Computed values

- TiNbBr6 (#225), at 1 gigapascals: DFT-LDA volume per atom 31.1 Å3/atom
- InAlP2 (P-4m2), +1.6% biaxial strain in the (001) plane: GFN1-xTB (tight binding) volume per atom 24.0 Å3/atom
- ScBr2 (#225): r2SCAN meta-GGA volume per atom 26.1 Å3/atom
- Hf2Ta3C5 (#166), at 1.5 gigapascals: DFT (PBE) volume per atom 11.7 Å3/atom
- In6PAs5 (P3m1): GFN1-xTB (tight binding) volume per atom 27.8 Å3/atom
- GaAl2P2As (#44): CHGNet 0.3.0+D3(BJ) (machine-learned potential) volume per atom 20.9 Å3/atom
- NaFeSe2O8 (#12): PBE+U volume per atom 14.3 Å3/atom [observed: volume = 13.34 Å³/atom (diffraction)]
- NaCl-type NaBr, at 4.5 gigapascals: DFT (PBEsol) volume per atom 22.4 Å3/atom [observed: NaBr (Fm-3m) at ambient pressure: volume = 26.65 Å³/atom (305 K, diffraction)]